Simulation summary

Task: estimate the PBE+D3 result for In2Li2Se6Si (space group Cc).
Answer: average volume per atom 24.5 A^3/atom
When it is measured, the volume is 25.07 Å³/atom (296 K, diffraction).

Task: estimate the r²SCAN result for Heusler AlNbNi2.
Answer: average volume per atom 13.2 A^3/atom

Task: estimate the B3LYP result for L12 FeNi3 (space group Pm-3m).
Answer: average volume per atom 11.6 A^3/atom
In experiments on it, the volume is 11.14 Å³/atom (diffraction).

Q: What does HSE give for indium orthovanadate (space group Cmcm)?
A: The average volume per atom is 13.6 A^3/atom.
Measurements on it find a volume of 13.53 Å³/atom (diffraction).

Q: What does rVV10 give for cubic Laves phase LaPt2?
A: The average volume per atom is 20.9 A^3/atom.
Experiment gives LaPt2 (Fd-3m) a volume of 19.63 Å³/atom (diffraction).

Task: estimate the r2SCAN+D3 result for cyanospinel potassium cadmium cyanide.
Answer: average volume per atom 23.8 A^3/atom
Experiment gives it a volume of 24.06 Å³/atom (diffraction).

Q: What does r2SCAN0 give for potassium tetrahydridoborate (space group P4_2/nmc)?
A: The average volume per atom is 11.9 A^3/atom.
In experiments on it, the volume is 12.01 Å³/atom (diffraction).

Task: estimate the BEEF-vdW result for β-silver monoiodide (space group P6_3mc).
Answer: average volume per atom 38.4 A^3/atom
Measurements on AgI (P63mc) find a volume of 34.03 Å³/atom (diffraction).